Computed values

Q: What does BEEF-vdW give for In substituting for Ti in δ′-dititanium nitride (space group I4_1/amd, #141) (1 out of 20) (remark: doubtful: it includes the strain energy of another functional's geometry)?
A: The substitution energy is 3.5 eV.

Q: What does DFT-PBEsol give for La2Sr (space group I4/mmm, #139)?
A: The elastic Debye temperature is 154.6 K.

Task: estimate the DFT (LDA) result for In substituting for Zn (site 1 of 3) in ordered Mg0.125Cd0.125Zn0.75S (space group P-42m, #111) (1 out of 12).
Answer: calculated widest gap near the Fermi level 1.426 eV and calculated gap between filled and empty levels 0.000 eV

Q: What does r²SCAN+SOC give for a neutral Ta monovacancy (site 2 of 3) in Ta3Si5C8 (space group Pm, #6) (32-atom simulation cell)?
A: The density of states within about 0.4 eV of the Fermi level is 0.186 states/eV per atom.

Task: estimate the DFT (LDA) result for Hf substituting for Ta in calcium pyrotantalate (space group C2/m, #12) (1 out of 6).
Answer: net spin moment of the cell 1 μB and largest spin moment on one atom 0.274 μB

Task: estimate the DFT-HSE06 result for Cr substituting for Co in CoPb2TeO6 (space group C2/m, #12) (1 out of 4) (remark: doubtful: the moment doesn't fit the electron count, so bands are partly filled on this k-mesh).
Answer: calculated widest gap near the Fermi level 2.532 eV, calculated gap between filled and empty levels 0.000 eV, net spin moment of the cell 12.75 μB and largest spin moment on one atom 2.944 μB

In the lab, bulk Ga2Ru (Fddd) shows an optical gap of 0.85 eV (300 K, direct).
Q: What does DFT-r2SCAN give for the (001) Ga2Ru surface (space group Fddd, #70) (13.0 Å thick film)?
A: The calculated band gap is 0.0 eV.

Q: What does DFT-PBEsol give for the (100) surface of Tl2PtCl5Br (space group I4mm) (13.8 Å film)?
A: The electron affinity is 5.4 eV.

Task: estimate the DFT-r2SCAN result for AlHg2CuSe4 (space group I-4, #82).
Answer: volume 25 Å³/atom

Task: estimate the DFT-HSE06 result for the (110) Al3Fe4Si surface (space group P4/mmm, #123) (4.0 Å thick film).
Answer: calculated band gap 0.0 eV

Q: What does r²SCAN+SOC give for the (110) PtU2C2 surface (space group I4/mmm, #139) (4.9 Å thick film)?
A: The work function is 2.7 eV.

Task: estimate the DFT-r2SCAN result for the (10-10) PdCa3Ba surface (space group P6_3/mmc, #194) (14.1 Å thick film).
Answer: mean distance to the nearest neighbour 3.115 Å, distance between the film's outermost nuclei 12.42 Å and shortest distance between two atoms 2.837 Å

Task: estimate the DFT-r2SCAN result for Hf2ZnIn (space group P4/mmm).
Answer: volume 19 Å³/atom

Q: What does HSE12 give for Ni4Pt3Fe2 (space group C2/m, #12) (remark: doubtful: the cell isn't fully relaxed)?
A: The volume is 14 Å³/atom.

Task: estimate the DFT-HSE06 result for the (100) Rh2CaGeP surface (space group I4mm, #107) (10.1 Å thick film).
Answer: calculated band gap 0.0 eV

Q: What does r²SCAN+D3(BJ) give for Bi substituting for Se in tetradymite-type Sb2SeTe2 (space group R-3m) (1 in 7)?
A: The lattice constant a is 4.204 Å, the lattice constant c is 30.40 Å, the mean distance from the doped site to its 6 nearest neighbours is 3.077 Å and the change in volume per atom is 0.437 %.

Q: What does DFT-r2SCAN give for CuPd2La2 (space group Immm, #71)?
A: The volume is 22 Å³/atom.

In experiments on bulk MgCl2 (R-3m), the band gap is 7.5 eV (estimated from Cl K X-ray emission and absorption spectra).
Task: estimate the GW (G₀W₀@r²SCAN) result for a two-dimensional (2D) nanosheet of alpha-magnesium chloride (space group R-3m, #166) (4 monolayers).
Answer: calculated smallest direct gap 8.989 eV

Q: What does DFT (LDA) give for AuAgCs2Br2Cl4 (space group Fmmm, #69) (remark: doubtful: it includes the strain energy of another functional's geometry)?
A: The formation energy is -1.2 eV/atom.

Experimentally, MnCu2Ge (tetragonal) has a saturation moment per atom of 0.71 μB (printed as average moment per Mn atom).
Task: estimate the DFT-HSE06 result for MnCu2Ge (space group Cmcm).
Answer: net magnetic moment 1.0 μB/atom

Task: estimate the DFT-r2SCAN result for the (101) surface of InBi (space group P4/nmm) (3.5 Å film) (remark: doubtful).
Answer: work function 4.3 eV

Task: estimate the DFT-HSE06 result for Zr4CoNi3Bi4 (space group P-43m).
Answer: volume 20 Å³/atom

Q: What does HISS give for the (110) BeSr3N2O surface (space group P4/mmm, #123) (5.3 Å thick film)?
A: The ionization energy is 3.4 eV.

Task: estimate the DFT-r2SCAN result for neutral Y on the Ru site (site 2 of 2) in AuRu2Y5 (space group Fmmm, #69) (32-atom simulation cell).
Answer: density of states within about 0.4 eV of the Fermi level 0.869 states/eV per atom

Task: estimate the DFT-PBEsol result for neutral Ca on the Y site in YCa2SrSe4 (space group P2/m, #10) (32-atom simulation cell).
Answer: density of states within about 0.4 eV of the Fermi level 0.228 states/eV per atom

Task: estimate the DFT-HSE06 result for As substituting for P in InNb4C2P (space group P-6m2, #187) (1 out of 4).
Answer: substitution energy 0.7 eV

Task: estimate the HISS result for ZnFe8 (space group I4/mmm, #139).
Answer: density of states within about 0.2 eV of the Fermi level 0.330 states/eV per atom, spin polarisation near the Fermi level -31.88 % and largest spin moment on one atom 3.087 μB

Q: What does PET-OMAD-S (machine-learned potential) give for a neutral Mo vacancy (site 2 of 2) in Mo2IrRh (space group Pmm2) (32-atom cell, from the pure elements)?
A: The formation energy is 2.9 eV.

Q: What does SevenNet-0 (machine-learned potential) give for Co4Ni4Cu5Ru (space group Pm)?
A: The volume is 12 Å³/atom.

Q: What does DFT-r2SCAN give for the neutral N interstitial in In3Cu2Au3Pd (space group P-62m, #189) (27-atom simulation cell)?
A: The largest shift of a host atom is 0.467 Å.

Task: estimate the optB88-vdW result for Sn5Se5S (space group C2/m, #12).
Answer: density of states within about 0.4 eV of the Fermi level 0.423 states/eV per atom

Q: What does DFT-HSE06 give for the (100) surface of Hg2SeTe (space group Pmn21) (6.7 Å film)?
A: The calculated smallest direct gap is 1.384 eV.